{"formula": "GaAl2N2As", "sg": "P21", "xc": "MACE-MPA-0 (machine-learned potential)", "ΔEf [eV atom⁻¹]": -0.71}
{"formula": "TiO₂-II", "xc": "DFT (PBE)", "remark": "doubtful: it includes the strain energy of another functional's geometry", "ΔEf [eV atom⁻¹]": -3.01, "experimental value": "TiO2 (P42/mnm): formation enthalpy -943.9 kJ/mol, or -3.261 eV/atom (298 K, CODATA review of thermochemical data)"}
{"formula": "TiPdPt₂Si₃Ge", "sg": "Pm, #6", "xc": "DFT (PBEsol)", "ΔEf [eV atom⁻¹]": -0.59}
{"formula": "K3B2Ta2NbO12", "sg": "Amm2", "xc": "DFT (PBEsol)", "ΔEf [eV atom⁻¹]": -2.67}
{"formula": "TaNbCN", "sg": "Cm, #8", "xc": "PET-OMAD-S (machine-learned potential)", "ΔEf [eV atom⁻¹]": -0.86}
{"formula": "AuGaGeSe₄", "sg": "I4̄, #82", "xc": "DFT (PBE)", "ΔEf [eV atom⁻¹]": -0.32}
{"formula": "MgCdCuO₃", "sg": "Cm, #8", "xc": "DFT (PBEsol)", "ΔEf [eV atom⁻¹]": -1.34}
{"formula": "Si2As3PO14", "sg": "P1", "xc": "r2SCAN meta-GGA", "remark": "doubtful: it includes the strain energy of another functional's geometry", "ΔEf [eV atom⁻¹]": -1.77}